We ran Stillinger-Weber (force field) on ordered ZnS$_{0.5}$Se$_{0.5}$ (#186) and found that its average volume per atom is 21 A^3/atom.
When AuF2 (Pbca) is calculated with LDA (remark: doubtful), the enthalpy of formation is -0.9 eV per atom.
When AlAuMn$_2$ (#47) (ε$_{biax}$ = +1.5% in the (001) plane) is calculated with r2SCAN, the DOS near E$_F$ (about ±0.2 eV) is 0.619 states/eV per atom, the Fermi velocity averaged over the Fermi surface is 3.961 10⁵ m/s, the degree of spin polarisation around E$_F$ is -47.21 % and the max. atomic spin moment m$_s$ is 3.596 μB.
We ran PBEsol on CdHgSSe (#25) (remark: without LO-TO splitting) and found that its maximum zone-center phonon frequency (no LO-TO splitting) is 251 cm⁻¹.
We ran r2SCAN on ordered Sc$_{0.5}$Ga$_{0.5}$N (#123) and found that its enthalpy of formation is -1.1 eV per atom.
When BeMnFeNi (P1) is calculated with PBE, the enthalpy of formation is 0.0 eV per atom.
We ran LDA on demicheleite-(Cl) (BiSCl) (#62) (ε$_{biax}$ = -0.5% in the (001) plane) and found that its average volume per atom is 24 A^3/atom. As measured, unstrained BiSCl (Pnma) has a volume of 25.79 Å³/atom (diffraction).
We ran PBEsol on IrO$_2$ (#136) (-3% uniaxial deformation along [110], cell otherwise fixed) and found that its lowest zone-center optical phonon frequency (negative if imaginary) is 154.8 cm⁻¹.
When Ni3Pd (Fm-3m) is calculated with PBE, the average volume per atom is 12 A^3/atom.
We ran LDA on ZnFeAsCl (#8) (ε$_{biax}$ = -1.2% in the (001) plane) and found that its max. atomic spin moment m$_s$ is 3.140 μB.
When ordered Ga$_{1.5}$Al$_{0.5}$O$_3$ (#8) is calculated with PBE, the CBM effective mass is 0.28 m_e.
When Sn$_2$AuCu$_2$Ag (#107) (+2% (100) biaxial strain, out-of-plane dimension fixed) is calculated with optB88-vdW, the calculated energy band gap is 0.0 eV.
When In2Ga2SSe3 (P3m1) is calculated with PET-MAD-S 1.6+D3(BJ) (machine-learned potential), the Voigt–Reuss–Hill shear modulus is 18.62 GPa, the isotropic Young's modulus in the Voigt–Reuss–Hill (VRH) scheme is 46.92 GPa, the elastic stiffness coefficient c$_{11}$ is 83.95 GPa, the elastic stiffness coefficient c$_{12}$ is 25.80 GPa, the elastic stiffness coefficient c$_{13}$ is 12.72 GPa and the elastic stiffness coefficient c$_{33}$ is 43.10 GPa.
We ran optB88-vdW on ordered CdSe$_{0.8}$Te$_{0.2}$ (#44) and found that its θ$_D$^el is 165.1 K.
We ran HSE06@PBE on Ta$_2$LiNaO$_6$ (#65) and found that its calculated smallest valence-to-conduction band gap at the same k-point is 4.618 eV.
We ran r2SCAN on PbSi$_2$CGe$_2$ (#8) and found that its mean radius of the first coordination shell around the lead site is 2.854 Å.
We ran PET-MAD-S 1.6 (machine-learned potential) on HgS (P63mc) and found that its average volume per atom is 26 A^3/atom. Experiment gives HgS (F-43m) a volume of 25.05 Å³/atom (diffraction).
When AgSrSeCl (#129) is calculated with PBE, the enthalpy of formation is -1.4 eV per atom.
We ran PBEsol on ordered Ge$_{0.75}$Sn$_{0.25}$ (#156) and found that its volumetric mass density is 5.436 g/cm³, its average distance from each atom to its closest neighbor is 2.524 Å, its lattice constant a is 4.168 Å, its lattice parameter c is 13.67 Å and its average of the 4 shortest interatomic distances from the Sn site is 2.605 Å.
We ran PBEsol on InBN2 (R3m) (at 10 GPa) and found that its volume strain ε$_V$ is -5.030 %.
When PdRb$_2$C$_2$ (#164) (same cell size and shape as K$_2$PdC$_2$) is calculated with PBEsol, the CBM effective mass is 0.43 m_e.
We ran PBEsol on AgCl (#186) (remark: doubtful) and found that its low-frequency dielectric constant is 7. Experimentally, AgCl (cerargyrite, Fm-3m) has a static permittivity of 12.3.
We ran GFN1-xTB (tight binding) on TiO$_2$ (#227) (ε$_{biax}$ = -2.25% in the (110) plane) (remark: doubtful) and found that its harmonic average of the effective mass of holes over crystal directions is 2.237 m_e. Experimentally, unstrained TiO2 (anatase, I41/amd) has a hole mass of 0.8 m_e.
We ran PBEsol on Ga2InAlP4 (P3m1) (P3m1 order with 10% unlike pairs) and found that its average volume per atom is 21 A^3/atom.